Simulation summary

A sheet of TaNi2Te3 was studied in r²SCAN, where its unit-cell parameter a equals 3.708 Å, its unit-cell parameter b equals 10.70 Å and its thickness d from the bottommost to the topmost atom equals 3.859 Å. Within r²SCAN, Zn substituting for Sc in wolframite-type ScNbO4 (P2/c) (1 in 8) is found to have a unit-cell parameter a of 4.817 Å, a unit-cell parameter b of 5.690 Å, a lattice parameter c of 5.081 Å, a ⟨dNN⟩ (dopant site, 6-fold coordination) of 2.106 Å and a change in cell volume per atom of -0.271 %. Within r²SCAN, the As_Sb defect in monoclinic AlIn3P3Sb (Cm) (1 in 4) is found to have a unit-cell parameter a of 15.47 Å, a unit-cell parameter b of 4.202 Å, a lattice parameter c of 7.247 Å, a ⟨dNN⟩ (dopant site, 4-fold coordination) of 2.569 Å and a change in cell volume per atom of -1.493 %. Within r²SCAN, the Ge_In defect in monoclinic barium indate (C2/c) (1 in 8) is found to have a unit-cell parameter a of 10.57 Å, a unit-cell parameter b of 5.908 Å, a lattice parameter c of 10.47 Å and a change in cell volume per atom of 0.069 %. Within r²SCAN, the Mn_Fe defect in tetragonal Ni6FeGe (P4/mmm) (1 in 4) is found to have a unit-cell parameter a of 3.538 Å, a lattice parameter c of 7.041 Å, a ⟨dNN⟩ (dopant site, 12-fold coordination) of 2.507 Å and a change in cell volume per atom of 0.363 %. Bi substituting for Te in K2Li2SeTe (P4mm) (1 in 4) was studied in r²SCAN, where its unit-cell parameter a equals 4.655 Å, its lattice parameter c equals 7.635 Å, its ⟨dNN⟩ (dopant site, 4-fold coordination) equals 2.924 Å and its change in cell volume per atom equals 1.335 %. Experiment gives Mo3RbS3 (P63/m) a = 8.96 Å. hexagonal Mo3RbS3 (P63/m) was studied in r²SCAN, where its unit-cell parameter a equals 9.100 Å and its lattice parameter c equals 4.425 Å. Within r²SCAN, TiNbCo4Al2 (P-4m2) is found to have a unit-cell parameter a of 3.541 Å and a lattice parameter c of 8.033 Å. Within r²SCAN, trigonal Sr7Ba2 (P-31m) is found to have a unit-cell parameter a of 7.566 Å and a lattice parameter c of 10.63 Å. hexagonal silver fluoride (P63/mmc) was studied in r²SCAN, where its unit-cell parameter a equals 3.155 Å and its lattice parameter c equals 6.577 Å. Within r²SCAN, cubic BiTi3 (Pm-3n) is found to have a unit-cell parameter a of 5.291 Å. The Cu_Pd defect (next to 6 Au and 6 Pd) in monoclinic Au6Pd5 (C2/m) (1 in 15) was studied in r²SCAN, where its unit-cell parameter a equals 8.089 Å, its unit-cell parameter b equals 10.57 Å, its lattice parameter c equals 4.710 Å, its ⟨dNN⟩ (dopant site, 12-fold coordination) equals 2.783 Å and its change in cell volume per atom equals -0.570 %. The S_Se defect (5-fold site) in orthorhombic AgYSrSe3 (Cmcm) (1 in 18) was studied in r²SCAN, where its unit-cell parameter a equals 4.169 Å, its unit-cell parameter b equals 13.81 Å, its lattice parameter c equals 10.73 Å, its d_avg (doped site to nearest atom) equals 2.520 Å and its change in cell volume per atom equals -0.251 %. The Ga_In defect (site 2 of 2) in tetragonal In3ZrSc12 (P4/mmm) (1 in 6) was studied in r²SCAN, where its unit-cell parameter a equals 4.504 Å, its lattice parameter c equals 18.31 Å, its ⟨dNN⟩ (dopant site, 12-fold coordination) equals 3.169 Å and its change in cell volume per atom equals -1.114 %. Al substituting for Pt in Ta3Pt (Pm-3n) (1 in 8) was studied in r²SCAN, where its unit-cell parameter a equals 5.163 Å, its ⟨dNN⟩ (dopant site, 12-fold coordination) equals 2.846 Å and its change in cell volume per atom equals -0.009 %. tetragonal Al8CuPtIr2 (P422) was studied in r²SCAN, where its unit-cell parameter a equals 5.955 Å and its lattice parameter c equals 5.251 Å. Within r²SCAN, the Cd_Al defect (site 2 of 6) in monoclinic Al6GaNP6 (Cm) (1 in 18) is found to have a unit-cell parameter a of 16.39 Å, a unit-cell parameter b of 3.729 Å, a lattice parameter c of 9.289 Å, a ⟨dNN⟩ (dopant site, 4-fold coordination) of 2.508 Å and a change in cell volume per atom of 0.723 %. An ultrathin sheet of BiSbSe3 was studied in r²SCAN, where its unit-cell parameter a equals 4.095 Å, its unit-cell parameter b equals 7.097 Å, its mean nearest-neighbour (NN) spacing equals 2.861 Å, its thickness d from the bottommost to the topmost atom equals 6.931 Å and its mean bond length at the Se site for 3-fold coordination equals 2.888 Å. Ru substituting for Mo in CuMoO4-III (P-1) (1 in 4) was studied in r²SCAN (remark: not the ground state; doubtful), where its unit-cell parameter a equals 4.653 Å, its unit-cell parameter b equals 4.828 Å, its lattice parameter c equals 5.842 Å, its ⟨dNN⟩ (dopant site, 6-fold coordination) equals 1.931 Å and its change in cell volume per atom equals -2.493 %. Experimentally, IrMn3 (Pm-3m) has a = 3.78 Å (L12 (AuCu3 type)). cubic IrMn3 (Pm-3m) was studied in r²SCAN, where its unit-cell parameter a equals 3.911 Å. Pt substituting for Co in YCoSn (Pnma) (1 in 8) was studied in r²SCAN, where its unit-cell parameter a equals 7.347 Å, its unit-cell parameter b equals 4.584 Å, its lattice parameter c equals 7.587 Å, its ⟨dNN⟩ (dopant site, 10-fold coordination) equals 3.025 Å and its change in cell volume per atom equals 5.985 %. Cs2ZnSnTe4 (I-42m) was studied in HSE06, where its unit-cell parameter a equals 9.260 Å, its lattice parameter c equals 7.386 Å, its density equals 5.035 g/cm^3, its mean nearest-neighbour (NN) spacing equals 2.979 Å and its mean bond length at the Te site for 2-fold coordination equals 2.752 Å. In experiments on Sb2S3 (stibnite, Pnma), the density is 4.63 g/cm³ (calculated from X-ray cell). Within r²SCAN+D3(BJ), triclinic antimony trisulfide (P-1) is found to have a unit-cell parameter a of 6.218 Å, a unit-cell parameter b of 8.821 Å, a lattice parameter c of 10.72 Å, a density of 3.995 g/cm^3, a mean nearest-neighbour (NN) spacing of 2.451 Å and a mean interlayer distance of 5.149 Å. Cl substituting for F (5-fold site) in FrRbMnF5 (Pmmm) (1 in 20) was studied in HSE06, where its unit-cell parameter a equals 4.244 Å, its unit-cell parameter b equals 6.157 Å, its lattice parameter c equals 6.758 Å, its d_avg (doped site to nearest atom) equals 2.369 Å and its change in cell volume per atom equals 2.367 %. Within r²SCAN+rVV10, monoclinic MoTaS2Te2 (Pm) is found to have a unit-cell parameter a of 5.930 Å, a unit-cell parameter b of 3.425 Å, a lattice parameter c of 13.54 Å, a density of 7.202 g/cm^3, a mean nearest-neighbour (NN) spacing of 2.528 Å and an angle between the a and c axes of the conventional cell of 90.08 deg. Within r²SCAN, tetragonal Al2NaKGe2 (P4mm) is found to have a unit-cell parameter a of 4.207 Å and a lattice parameter c of 8.056 Å. Within r²SCAN, tetragonal Ga2PtRu (P4/mmm) is found to have a unit-cell parameter a of 4.198 Å and a lattice parameter c of 3.184 Å. Within r²SCAN, Zr substituting for Y (6-fold site) in Y8CP3Se3 (R-3m) (1 in 16) is found to have a unit-cell parameter a of 7.897 Å, a lattice parameter c of 19.82 Å, a ⟨dNN⟩ (dopant site, 6-fold coordination) of 2.760 Å and a change in cell volume per atom of -1.201 %. tetragonal AuSc3O (I4/mcm) was studied in r²SCAN, where its unit-cell parameter a equals 6.122 Å and its lattice parameter c equals 8.855 Å. Within r²SCAN+D3(BJ), the Pb_Sb defect in monoclinic SbAsTe3 (C2/m) (1 in 6) is found to have a unit-cell parameter a of 14.56 Å, a unit-cell parameter b of 4.158 Å, a lattice parameter c of 10.39 Å, a ⟨dNN⟩ (dopant site, 6-fold coordination) of 3.161 Å and a change in cell volume per atom of -0.496 %. In experiments on SnNb3S6 (P6322), a = 5.778, c = 14.394 Å (single crystal, single-crystal X-ray diffraction). hexagonal SnNb3S6 (P6322) was studied in r²SCAN, where its unit-cell parameter a equals 5.830 Å and its lattice parameter c equals 14.47 Å. A sheet of Sn2Ge2S3Se5 was studied in r²SCAN, where its unit-cell parameter a equals 6.340 Å, its unit-cell parameter b equals 7.326 Å and its thickness d from the bottommost to the topmost atom equals 3.089 Å.